Simulation summary

Boltzmann equation in PET-MAD, on a structure that the potential relaxed and DFT didn't predicts that cubic Al$_{3}$Sc$_{2}$La$_{3}$O$_{12}$ (Ia$\bar{3}$d) (temperature: 300) has a relative coherence contribution to the lattice thermal conductivity at 300 K (BTE, machine-learned potential) of 10.98 %, a 4ph share of the total scattering rate of heat-carrying phonons at 300 K (phonon BTE with an ML potential) of 2.5 %, a thermal-conductivity-weighted median phonon mean free path at 300 K from the BTE with a machine-learning interatomic potential of 260.2 nm, a κ$_{L}$ along a at 300 K (MLIP, BTE) of 7.70 W m-1 K-1, a phononic thermal conductivity κ$_{ph}$ parallel to the crystallographic b axis at 300 K from the BTE with a machine learning potential (MLP) of 7.70 W m-1 K-1 and a lattice contribution to the c-axis thermal conductivity at 300 K from Boltzmann transport theory with a machine learning potential (MLP) of 7.70 W m-1 K-1.
Boltzmann equation in PET-MAD, on a structure that the potential relaxed and DFT didn't predicts that rhombohedral Ag$_{3}$GeSi$_{4}$P$_{7}$ (R3m) (temperature: 300) has a relative coherence contribution to the lattice thermal conductivity at 300 K (BTE, machine-learned potential) of 8.00 %, a 4ph share of the total scattering rate of heat-carrying phonons at 300 K (phonon BTE with an ML potential) of 8.5 %, a thermal-conductivity-weighted median phonon mean free path at 300 K from the BTE with a machine-learning interatomic potential of 21.1 nm, a κ$_{L}$ along a at 300 K (MLIP, BTE) of 2.63 W m-1 K-1, a phononic thermal conductivity κ$_{ph}$ parallel to the crystallographic b axis at 300 K from the BTE with a machine learning potential (MLP) of 2.63 W m-1 K-1 and a lattice contribution to the c-axis thermal conductivity at 300 K from Boltzmann transport theory with a machine learning potential (MLP) of 2.89 W m-1 K-1.
Boltzmann equation in PET-OMat, on a structure that the potential relaxed and DFT didn't gives orthorhombic Fe$_{2}$SrO$_{4}$ (Cmc2$_{1}$) (temperature: 300) a relative coherence contribution to the lattice thermal conductivity at 300 K (BTE, machine-learned potential) of 53.81 %, a 4ph share of the total scattering rate of heat-carrying phonons at 300 K (phonon BTE with an ML potential) of 16.9 %, a thermal-conductivity-weighted median phonon mean free path at 300 K from the BTE with a machine-learning interatomic potential of 2.1 nm, a κ$_{L}$ along a at 300 K (MLIP, BTE) of 0.97 W m-1 K-1, a phononic thermal conductivity κ$_{ph}$ parallel to the crystallographic b axis at 300 K from the BTE with a machine learning potential (MLP) of 1.00 W m-1 K-1 and a lattice contribution to the c-axis thermal conductivity at 300 K from Boltzmann transport theory with a machine learning potential (MLP) of 1.11 W m-1 K-1.
Boltzmann equation in PET-MAD, on a structure that the potential relaxed and DFT didn't gives cubic zinc(II) sulfide (F$\bar{4}$3m) (temperature: 300) a relative coherence contribution to the lattice thermal conductivity at 300 K (BTE, machine-learned potential) of 1.19 %, a 4ph share of the total scattering rate of heat-carrying phonons at 300 K (phonon BTE with an ML potential) of 23.4 %, a thermal-conductivity-weighted median phonon mean free path at 300 K from the BTE with a machine-learning interatomic potential of 411.7 nm, a κ$_{L}$ along a at 300 K (MLIP, BTE) of 44.33 W m-1 K-1, a phononic thermal conductivity κ$_{ph}$ parallel to the crystallographic b axis at 300 K from the BTE with a machine learning potential (MLP) of 44.33 W m-1 K-1 and a lattice contribution to the c-axis thermal conductivity at 300 K from Boltzmann transport theory with a machine learning potential (MLP) of 44.33 W m-1 K-1. When it is measured, the thermal conductivity is 27 W/(m K) (cubic, single crystal, undoped) and the thermal conductivity is 27 W/(m K) (cubic, 300 K).
Boltzmann equation in PET-MAD, on a structure that the potential relaxed and DFT didn't gives monoclinic Be$_{3}$ZnBr$_{8}$ (Cc) (temperature: 300) a relative coherence contribution to the lattice thermal conductivity at 300 K (BTE, machine-learned potential) of 15.00 %, a 4ph share of the total scattering rate of heat-carrying phonons at 300 K (phonon BTE with an ML potential) of 28.0 %, a thermal-conductivity-weighted median phonon mean free path at 300 K from the BTE with a machine-learning interatomic potential of 22.5 nm, a κ$_{L}$ along a at 300 K (MLIP, BTE) of 0.37 W m-1 K-1, a phononic thermal conductivity κ$_{ph}$ parallel to the crystallographic b axis at 300 K from the BTE with a machine learning potential (MLP) of 0.34 W m-1 K-1 and a lattice contribution to the c-axis thermal conductivity at 300 K from Boltzmann transport theory with a machine learning potential (MLP) of 0.41 W m-1 K-1.
Boltzmann equation in PET-MAD, on a structure that the potential relaxed and DFT didn't gives BePd2S3 (I-4m2) (temperature: 300) a relative coherence contribution to the lattice thermal conductivity at 300 K (BTE, machine-learned potential) of 0.13 %, a 4ph share of the total scattering rate of heat-carrying phonons at 300 K (phonon BTE with an ML potential) of 7.5 %, a thermal-conductivity-weighted median phonon mean free path at 300 K from the BTE with a machine-learning interatomic potential of 150.5 nm, a κ$_{L}$ along a at 300 K (MLIP, BTE) of 46.08 W m-1 K-1, a phononic thermal conductivity κ$_{ph}$ parallel to the crystallographic b axis at 300 K from the BTE with a machine learning potential (MLP) of 46.08 W m-1 K-1 and a lattice contribution to the c-axis thermal conductivity at 300 K from Boltzmann transport theory with a machine learning potential (MLP) of 19.27 W m-1 K-1.
Boltzmann equation in PET-MAD, on a structure that the potential relaxed and DFT didn't gives NaScO2 (R-3m) (temperature: 300) a relative coherence contribution to the lattice thermal conductivity at 300 K (BTE, machine-learned potential) of 2.14 %, a 4ph share of the total scattering rate of heat-carrying phonons at 300 K (phonon BTE with an ML potential) of 10.9 %, a thermal-conductivity-weighted median phonon mean free path at 300 K from the BTE with a machine-learning interatomic potential of 13.6 nm, a κ$_{L}$ along a at 300 K (MLIP, BTE) of 14.69 W m-1 K-1, a phononic thermal conductivity κ$_{ph}$ parallel to the crystallographic b axis at 300 K from the BTE with a machine learning potential (MLP) of 14.69 W m-1 K-1 and a lattice contribution to the c-axis thermal conductivity at 300 K from Boltzmann transport theory with a machine learning potential (MLP) of 5.62 W m-1 K-1.
Boltzmann equation in PET-MAD, on a structure that the potential relaxed and DFT didn't predicts that KLaHgTe3 (Pnma) (temperature: 300) has a relative coherence contribution to the lattice thermal conductivity at 300 K (BTE, machine-learned potential) of 22.29 %, a 4ph share of the total scattering rate of heat-carrying phonons at 300 K (phonon BTE with an ML potential) of 15.5 %, a thermal-conductivity-weighted median phonon mean free path at 300 K from the BTE with a machine-learning interatomic potential of 6.8 nm, a κ$_{L}$ along a at 300 K (MLIP, BTE) of 0.44 W m-1 K-1, a phononic thermal conductivity κ$_{ph}$ parallel to the crystallographic b axis at 300 K from the BTE with a machine learning potential (MLP) of 0.75 W m-1 K-1 and a lattice contribution to the c-axis thermal conductivity at 300 K from Boltzmann transport theory with a machine learning potential (MLP) of 0.22 W m-1 K-1.
Boltzmann equation in PET-MAD, on a structure that the potential relaxed and DFT didn't gives tetragonal Cu$_{4}$GeO$_{4}$ (I4$_{1}$/a) (temperature: 300) a relative coherence contribution to the lattice thermal conductivity at 300 K (BTE, machine-learned potential) of 12.95 %, a 4ph share of the total scattering rate of heat-carrying phonons at 300 K (phonon BTE with an ML potential) of 19.1 %, a thermal-conductivity-weighted median phonon mean free path at 300 K from the BTE with a machine-learning interatomic potential of 12.9 nm, a κ$_{L}$ along a at 300 K (MLIP, BTE) of 3.47 W m-1 K-1, a phononic thermal conductivity κ$_{ph}$ parallel to the crystallographic b axis at 300 K from the BTE with a machine learning potential (MLP) of 3.47 W m-1 K-1 and a lattice contribution to the c-axis thermal conductivity at 300 K from Boltzmann transport theory with a machine learning potential (MLP) of 1.43 W m-1 K-1.
Boltzmann equation in PET-MAD, on a structure that the potential relaxed and DFT didn't gives tetragonal copper gallium disulfide (I$\bar{4}$2d) (temperature: 300) a relative coherence contribution to the lattice thermal conductivity at 300 K (BTE, machine-learned potential) of 2.13 %, a 4ph share of the total scattering rate of heat-carrying phonons at 300 K (phonon BTE with an ML potential) of 16.7 %, a thermal-conductivity-weighted median phonon mean free path at 300 K from the BTE with a machine-learning interatomic potential of 152.9 nm, a κ$_{L}$ along a at 300 K (MLIP, BTE) of 7.58 W m-1 K-1, a phononic thermal conductivity κ$_{ph}$ parallel to the crystallographic b axis at 300 K from the BTE with a machine learning potential (MLP) of 7.58 W m-1 K-1 and a lattice contribution to the c-axis thermal conductivity at 300 K from Boltzmann transport theory with a machine learning potential (MLP) of 7.68 W m-1 K-1. When it is measured, the thermal conductivity is 9.3 W/(m K) (295 K).
Boltzmann equation in PET-MAD, on a structure that the potential relaxed and DFT didn't predicts that tetragonal MgSb$_{2}$ (I4$_{1}$22) (temperature: 300) has a relative coherence contribution to the lattice thermal conductivity at 300 K (BTE, machine-learned potential) of 1.12 %, a 4ph share of the total scattering rate of heat-carrying phonons at 300 K (phonon BTE with an ML potential) of 10.5 %, a thermal-conductivity-weighted median phonon mean free path at 300 K from the BTE with a machine-learning interatomic potential of 66.5 nm, a κ$_{L}$ along a at 300 K (MLIP, BTE) of 3.44 W m-1 K-1, a phononic thermal conductivity κ$_{ph}$ parallel to the crystallographic b axis at 300 K from the BTE with a machine learning potential (MLP) of 3.44 W m-1 K-1 and a lattice contribution to the c-axis thermal conductivity at 300 K from Boltzmann transport theory with a machine learning potential (MLP) of 4.75 W m-1 K-1.
Boltzmann equation in PET-MAD, on a structure that the potential relaxed and DFT didn't gives PbGa2Te4 (I4) (temperature: 300) a relative coherence contribution to the lattice thermal conductivity at 300 K (BTE, machine-learned potential) of 6.38 %, a 4ph share of the total scattering rate of heat-carrying phonons at 300 K (phonon BTE with an ML potential) of 8.8 %, a thermal-conductivity-weighted median phonon mean free path at 300 K from the BTE with a machine-learning interatomic potential of 24.0 nm, a κ$_{L}$ along a at 300 K (MLIP, BTE) of 0.81 W m-1 K-1, a phononic thermal conductivity κ$_{ph}$ parallel to the crystallographic b axis at 300 K from the BTE with a machine learning potential (MLP) of 0.81 W m-1 K-1 and a lattice contribution to the c-axis thermal conductivity at 300 K from Boltzmann transport theory with a machine learning potential (MLP) of 1.61 W m-1 K-1.
Boltzmann equation in PET-MAD, on a structure that the potential relaxed and DFT didn't gives tetragonal Zn$_{4}$SbTe$_{2}$I (I$\bar{4}$2m) (temperature: 300) a relative coherence contribution to the lattice thermal conductivity at 300 K (BTE, machine-learned potential) of 3.80 %, a 4ph share of the total scattering rate of heat-carrying phonons at 300 K (phonon BTE with an ML potential) of 12.5 %, a thermal-conductivity-weighted median phonon mean free path at 300 K from the BTE with a machine-learning interatomic potential of 76.8 nm, a κ$_{L}$ along a at 300 K (MLIP, BTE) of 2.96 W m-1 K-1, a phononic thermal conductivity κ$_{ph}$ parallel to the crystallographic b axis at 300 K from the BTE with a machine learning potential (MLP) of 2.96 W m-1 K-1 and a lattice contribution to the c-axis thermal conductivity at 300 K from Boltzmann transport theory with a machine learning potential (MLP) of 2.82 W m-1 K-1.
Boltzmann equation in PET-OMat, on a structure that the potential relaxed and DFT didn't predicts that MgCrRhO4 (Imma) (temperature: 300) has a relative coherence contribution to the lattice thermal conductivity at 300 K (BTE, machine-learned potential) of 0.59 %, a 4ph share of the total scattering rate of heat-carrying phonons at 300 K (phonon BTE with an ML potential) of 3.3 %, a thermal-conductivity-weighted median phonon mean free path at 300 K from the BTE with a machine-learning interatomic potential of 169.7 nm, a κ$_{L}$ along a at 300 K (MLIP, BTE) of 55.79 W m-1 K-1, a phononic thermal conductivity κ$_{ph}$ parallel to the crystallographic b axis at 300 K from the BTE with a machine learning potential (MLP) of 45.28 W m-1 K-1 and a lattice contribution to the c-axis thermal conductivity at 300 K from Boltzmann transport theory with a machine learning potential (MLP) of 45.15 W m-1 K-1.
Boltzmann equation in PET-MAD, on a structure that the potential relaxed and DFT didn't gives MgZnSiO4 (Imma) (temperature: 300, grain: 20) a relative coherence contribution to the lattice thermal conductivity at 300 K (BTE, machine-learned potential) of 5.53 %, a 4ph share of the total scattering rate of heat-carrying phonons at 300 K (phonon BTE with an ML potential) of 7.6 %, a thermal-conductivity-weighted median phonon mean free path at 300 K from the BTE with a machine-learning interatomic potential of 46.4 nm, a κ$_{L}$ along a at 300 K (MLIP, BTE) of 10.48 W m-1 K-1, a phononic thermal conductivity κ$_{ph}$ parallel to the crystallographic b axis at 300 K from the BTE with a machine learning potential (MLP) of 10.28 W m-1 K-1 and a lattice contribution to the c-axis thermal conductivity at 300 K from Boltzmann transport theory with a machine learning potential (MLP) of 10.36 W m-1 K-1.
Boltzmann equation in PET-MAD, on a structure that the potential relaxed and DFT didn't gives rhombohedral In$_{2}$AgRbSe$_{4}$ (R$\bar{3}$m) (temperature: 300) a relative coherence contribution to the lattice thermal conductivity at 300 K (BTE, machine-learned potential) of 33.30 %, a 4ph share of the total scattering rate of heat-carrying phonons at 300 K (phonon BTE with an ML potential) of 16.4 %, a thermal-conductivity-weighted median phonon mean free path at 300 K from the BTE with a machine-learning interatomic potential of 2.7 nm, a κ$_{L}$ along a at 300 K (MLIP, BTE) of 0.97 W m-1 K-1, a phononic thermal conductivity κ$_{ph}$ parallel to the crystallographic b axis at 300 K from the BTE with a machine learning potential (MLP) of 0.97 W m-1 K-1 and a lattice contribution to the c-axis thermal conductivity at 300 K from Boltzmann transport theory with a machine learning potential (MLP) of 0.56 W m-1 K-1.
Boltzmann equation in PET-MAD, on a structure that the potential relaxed and DFT didn't gives trigonal AlLaTeO$_{6}$ (P312) (temperature: 300) a relative coherence contribution to the lattice thermal conductivity at 300 K (BTE, machine-learned potential) of 2.40 %, a 4ph share of the total scattering rate of heat-carrying phonons at 300 K (phonon BTE with an ML potential) of 4.2 %, a thermal-conductivity-weighted median phonon mean free path at 300 K from the BTE with a machine-learning interatomic potential of 31.1 nm, a κ$_{L}$ along a at 300 K (MLIP, BTE) of 8.62 W m-1 K-1, a phononic thermal conductivity κ$_{ph}$ parallel to the crystallographic b axis at 300 K from the BTE with a machine learning potential (MLP) of 8.62 W m-1 K-1 and a lattice contribution to the c-axis thermal conductivity at 300 K from Boltzmann transport theory with a machine learning potential (MLP) of 7.96 W m-1 K-1.
Boltzmann equation in PET-MAD, on a structure that the potential relaxed and DFT didn't gives ScAlSe3 (scandium aluminum selenide) (R3m, no. 160) (temperature: 300) a relative coherence contribution to the lattice thermal conductivity at 300 K (BTE, machine-learned potential) of 0.00 %, a 4ph share of the total scattering rate of heat-carrying phonons at 300 K (phonon BTE with an ML potential) of 5.0 %, a thermal-conductivity-weighted median phonon mean free path at 300 K from the BTE with a machine-learning interatomic potential of 59.2 nm, a κ$_{L}$ along a at 300 K (MLIP, BTE) of 16.16 W m-1 K-1, a phononic thermal conductivity κ$_{ph}$ parallel to the crystallographic b axis at 300 K from the BTE with a machine learning potential (MLP) of 16.16 W m-1 K-1 and a lattice contribution to the c-axis thermal conductivity at 300 K from Boltzmann transport theory with a machine learning potential (MLP) of 2.16 W m-1 K-1.
Boltzmann equation in PET-MAD, on a structure that the potential relaxed and DFT didn't gives orthorhombic Pd$_{3}$CuO$_{4}$ (Pmna) (temperature: 300) a relative coherence contribution to the lattice thermal conductivity at 300 K (BTE, machine-learned potential) of 0.93 %, a 4ph share of the total scattering rate of heat-carrying phonons at 300 K (phonon BTE with an ML potential) of 7.0 %, a thermal-conductivity-weighted median phonon mean free path at 300 K from the BTE with a machine-learning interatomic potential of 110.6 nm, a κ$_{L}$ along a at 300 K (MLIP, BTE) of 38.24 W m-1 K-1, a phononic thermal conductivity κ$_{ph}$ parallel to the crystallographic b axis at 300 K from the BTE with a machine learning potential (MLP) of 30.71 W m-1 K-1 and a lattice contribution to the c-axis thermal conductivity at 300 K from Boltzmann transport theory with a machine learning potential (MLP) of 39.95 W m-1 K-1.
Boltzmann equation in PET-OMat, on a structure that the potential relaxed and DFT didn't predicts that rhombohedral nickel stannate (R$\bar{3}$) (temperature: 300) has a relative coherence contribution to the lattice thermal conductivity at 300 K (BTE, machine-learned potential) of 2.25 %, a 4ph share of the total scattering rate of heat-carrying phonons at 300 K (phonon BTE with an ML potential) of 4.1 %, a thermal-conductivity-weighted median phonon mean free path at 300 K from the BTE with a machine-learning interatomic potential of 71.7 nm, a κ$_{L}$ along a at 300 K (MLIP, BTE) of 10.83 W m-1 K-1, a phononic thermal conductivity κ$_{ph}$ parallel to the crystallographic b axis at 300 K from the BTE with a machine learning potential (MLP) of 10.83 W m-1 K-1 and a lattice contribution to the c-axis thermal conductivity at 300 K from Boltzmann transport theory with a machine learning potential (MLP) of 11.25 W m-1 K-1.
Boltzmann equation in PET-MAD, on a structure that the potential relaxed and DFT didn't predicts that tetragonal V$_{2}$HfCaO$_{8}$ (I$\bar{4}$) (temperature: 300) has a relative coherence contribution to the lattice thermal conductivity at 300 K (BTE, machine-learned potential) of 12.73 %, a 4ph share of the total scattering rate of heat-carrying phonons at 300 K (phonon BTE with an ML potential) of 3.2 %, a thermal-conductivity-weighted median phonon mean free path at 300 K from the BTE with a machine-learning interatomic potential of 12.8 nm, a κ$_{L}$ along a at 300 K (MLIP, BTE) of 4.62 W m-1 K-1, a phononic thermal conductivity κ$_{ph}$ parallel to the crystallographic b axis at 300 K from the BTE with a machine learning potential (MLP) of 4.62 W m-1 K-1 and a lattice contribution to the c-axis thermal conductivity at 300 K from Boltzmann transport theory with a machine learning potential (MLP) of 2.99 W m-1 K-1.
Boltzmann equation in PET-MAD, on a structure that the potential relaxed and DFT didn't predicts that orthorhombic Nb$_{2}$MgO$_{4}$ (Pmma) (temperature: 300) has a relative coherence contribution to the lattice thermal conductivity at 300 K (BTE, machine-learned potential) of 1.05 %, a 4ph share of the total scattering rate of heat-carrying phonons at 300 K (phonon BTE with an ML potential) of 3.4 %, a thermal-conductivity-weighted median phonon mean free path at 300 K from the BTE with a machine-learning interatomic potential of 37.7 nm, a κ$_{L}$ along a at 300 K (MLIP, BTE) of 7.34 W m-1 K-1, a phononic thermal conductivity κ$_{ph}$ parallel to the crystallographic b axis at 300 K from the BTE with a machine learning potential (MLP) of 33.26 W m-1 K-1 and a lattice contribution to the c-axis thermal conductivity at 300 K from Boltzmann transport theory with a machine learning potential (MLP) of 27.97 W m-1 K-1.
Boltzmann equation in PET-MAD, on a structure that the potential relaxed and DFT didn't predicts that trigonal Cd$_{2}$BaP$_{2}$ (P$\bar{3}$m1) (temperature: 300) has a relative coherence contribution to the lattice thermal conductivity at 300 K (BTE, machine-learned potential) of 1.12 %, a 4ph share of the total scattering rate of heat-carrying phonons at 300 K (phonon BTE with an ML potential) of 22.1 %, a thermal-conductivity-weighted median phonon mean free path at 300 K from the BTE with a machine-learning interatomic potential of 41.4 nm, a κ$_{L}$ along a at 300 K (MLIP, BTE) of 5.98 W m-1 K-1, a phononic thermal conductivity κ$_{ph}$ parallel to the crystallographic b axis at 300 K from the BTE with a machine learning potential (MLP) of 5.98 W m-1 K-1 and a lattice contribution to the c-axis thermal conductivity at 300 K from Boltzmann transport theory with a machine learning potential (MLP) of 4.90 W m-1 K-1.
Boltzmann equation in PET-MAD, on a structure that the potential relaxed and DFT didn't predicts that rhombohedral SnMgScLi$_{2}$Sb (R3m) (temperature: 300, grain: 50) has a relative coherence contribution to the lattice thermal conductivity at 300 K (BTE, machine-learned potential) of 0.68 %, a 4ph share of the total scattering rate of heat-carrying phonons at 300 K (phonon BTE with an ML potential) of 16.2 %, a thermal-conductivity-weighted median phonon mean free path at 300 K from the BTE with a machine-learning interatomic potential of 173.6 nm, a κ$_{L}$ along a at 300 K (MLIP, BTE) of 11.48 W m-1 K-1, a phononic thermal conductivity κ$_{ph}$ parallel to the crystallographic b axis at 300 K from the BTE with a machine learning potential (MLP) of 11.48 W m-1 K-1 and a lattice contribution to the c-axis thermal conductivity at 300 K from Boltzmann transport theory with a machine learning potential (MLP) of 10.50 W m-1 K-1.
Boltzmann equation in PET-MAD, on a structure that the potential relaxed and DFT didn't predicts that rhombohedral bismuth triselenide (R$\bar{3}$m) (temperature: 300, grain: 50) has a relative coherence contribution to the lattice thermal conductivity at 300 K (BTE, machine-learned potential) of 8.05 %, a 4ph share of the total scattering rate of heat-carrying phonons at 300 K (phonon BTE with an ML potential) of 8.3 %, a thermal-conductivity-weighted median phonon mean free path at 300 K from the BTE with a machine-learning interatomic potential of 26.6 nm, a κ$_{L}$ along a at 300 K (MLIP, BTE) of 2.39 W m-1 K-1, a phononic thermal conductivity κ$_{ph}$ parallel to the crystallographic b axis at 300 K from the BTE with a machine learning potential (MLP) of 2.39 W m-1 K-1 and a lattice contribution to the c-axis thermal conductivity at 300 K from Boltzmann transport theory with a machine learning potential (MLP) of 0.77 W m-1 K-1. Measurements on it find a thermal conductivity of 2.5 W/(m K) (in the basal plane, 300 K) and a thermal conductivity of 2.4 W/(m K) (tetradymite, 300 K).
Boltzmann equation in PET-MAD, on a structure that the potential relaxed and DFT didn't gives rhombohedral copper indium oxide (R$\bar{3}$m) (temperature: 300) a relative coherence contribution to the lattice thermal conductivity at 300 K (BTE, machine-learned potential) of 0.64 %, a 4ph share of the total scattering rate of heat-carrying phonons at 300 K (phonon BTE with an ML potential) of 8.4 %, a thermal-conductivity-weighted median phonon mean free path at 300 K from the BTE with a machine-learning interatomic potential of 66.0 nm, a κ$_{L}$ along a at 300 K (MLIP, BTE) of 14.60 W m-1 K-1, a phononic thermal conductivity κ$_{ph}$ parallel to the crystallographic b axis at 300 K from the BTE with a machine learning potential (MLP) of 14.60 W m-1 K-1 and a lattice contribution to the c-axis thermal conductivity at 300 K from Boltzmann transport theory with a machine learning potential (MLP) of 24.61 W m-1 K-1.
Boltzmann equation in PET-MAD, on a structure that the potential relaxed and DFT didn't predicts that orthorhombic indium(III) bromide (Pnna) (temperature: 300) has a relative coherence contribution to the lattice thermal conductivity at 300 K (BTE, machine-learned potential) of 15.32 %, a 4ph share of the total scattering rate of heat-carrying phonons at 300 K (phonon BTE with an ML potential) of 11.9 %, a thermal-conductivity-weighted median phonon mean free path at 300 K from the BTE with a machine-learning interatomic potential of 16.8 nm, a κ$_{L}$ along a at 300 K (MLIP, BTE) of 1.10 W m-1 K-1, a phononic thermal conductivity κ$_{ph}$ parallel to the crystallographic b axis at 300 K from the BTE with a machine learning potential (MLP) of 0.73 W m-1 K-1 and a lattice contribution to the c-axis thermal conductivity at 300 K from Boltzmann transport theory with a machine learning potential (MLP) of 0.98 W m-1 K-1.
Boltzmann equation in PET-MAD, on a structure that the potential relaxed and DFT didn't predicts that monoclinic Cd$_{3}$HgSb$_{3}$As$_{2}$P$_{3}$ (P2$_{1}$) (temperature: 300) has a relative coherence contribution to the lattice thermal conductivity at 300 K (BTE, machine-learned potential) of 9.08 %, a 4ph share of the total scattering rate of heat-carrying phonons at 300 K (phonon BTE with an ML potential) of 11.7 %, a thermal-conductivity-weighted median phonon mean free path at 300 K from the BTE with a machine-learning interatomic potential of 61.2 nm, a κ$_{L}$ along a at 300 K (MLIP, BTE) of 1.01 W m-1 K-1, a phononic thermal conductivity κ$_{ph}$ parallel to the crystallographic b axis at 300 K from the BTE with a machine learning potential (MLP) of 0.88 W m-1 K-1 and a lattice contribution to the c-axis thermal conductivity at 300 K from Boltzmann transport theory with a machine learning potential (MLP) of 1.08 W m-1 K-1.
Boltzmann equation in PET-MAD, on a structure that the potential relaxed and DFT didn't predicts that ZnGaON (Pna21) (temperature: 300) has a relative coherence contribution to the lattice thermal conductivity at 300 K (BTE, machine-learned potential) of 0.77 %, a 4ph share of the total scattering rate of heat-carrying phonons at 300 K (phonon BTE with an ML potential) of 6.5 %, a thermal-conductivity-weighted median phonon mean free path at 300 K from the BTE with a machine-learning interatomic potential of 174.6 nm, a κ$_{L}$ along a at 300 K (MLIP, BTE) of 32.80 W m-1 K-1, a phononic thermal conductivity κ$_{ph}$ parallel to the crystallographic b axis at 300 K from the BTE with a machine learning potential (MLP) of 29.06 W m-1 K-1 and a lattice contribution to the c-axis thermal conductivity at 300 K from Boltzmann transport theory with a machine learning potential (MLP) of 30.19 W m-1 K-1.
Boltzmann equation in PET-MAD, on a structure that the potential relaxed and DFT didn't predicts that orthorhombic lead-tin yellow type I (Pbam) (temperature: 300) has a relative coherence contribution to the lattice thermal conductivity at 300 K (BTE, machine-learned potential) of 10.43 %, a 4ph share of the total scattering rate of heat-carrying phonons at 300 K (phonon BTE with an ML potential) of 14.8 %, a thermal-conductivity-weighted median phonon mean free path at 300 K from the BTE with a machine-learning interatomic potential of 18.4 nm, a κ$_{L}$ along a at 300 K (MLIP, BTE) of 2.07 W m-1 K-1, a phononic thermal conductivity κ$_{ph}$ parallel to the crystallographic b axis at 300 K from the BTE with a machine learning potential (MLP) of 2.03 W m-1 K-1 and a lattice contribution to the c-axis thermal conductivity at 300 K from Boltzmann transport theory with a machine learning potential (MLP) of 2.91 W m-1 K-1.
Boltzmann equation in PET-MAD, on a structure that the potential relaxed and DFT didn't gives tetragonal MgCsSb (P4/nmm) (temperature: 300) a relative coherence contribution to the lattice thermal conductivity at 300 K (BTE, machine-learned potential) of 2.13 %, a 4ph share of the total scattering rate of heat-carrying phonons at 300 K (phonon BTE with an ML potential) of 11.6 %, a thermal-conductivity-weighted median phonon mean free path at 300 K from the BTE with a machine-learning interatomic potential of 25.8 nm, a κ$_{L}$ along a at 300 K (MLIP, BTE) of 2.80 W m-1 K-1, a phononic thermal conductivity κ$_{ph}$ parallel to the crystallographic b axis at 300 K from the BTE with a machine learning potential (MLP) of 2.80 W m-1 K-1 and a lattice contribution to the c-axis thermal conductivity at 300 K from Boltzmann transport theory with a machine learning potential (MLP) of 0.98 W m-1 K-1.
Boltzmann equation in PET-MAD, on a structure that the potential relaxed and DFT didn't gives tetragonal SnHg$_{2}$P$_{2}$Se (I$\bar{4}$m2) (temperature: 300) a relative coherence contribution to the lattice thermal conductivity at 300 K (BTE, machine-learned potential) of 2.63 %, a 4ph share of the total scattering rate of heat-carrying phonons at 300 K (phonon BTE with an ML potential) of 34.6 %, a thermal-conductivity-weighted median phonon mean free path at 300 K from the BTE with a machine-learning interatomic potential of 27.1 nm, a κ$_{L}$ along a at 300 K (MLIP, BTE) of 2.79 W m-1 K-1, a phononic thermal conductivity κ$_{ph}$ parallel to the crystallographic b axis at 300 K from the BTE with a machine learning potential (MLP) of 2.79 W m-1 K-1 and a lattice contribution to the c-axis thermal conductivity at 300 K from Boltzmann transport theory with a machine learning potential (MLP) of 1.32 W m-1 K-1.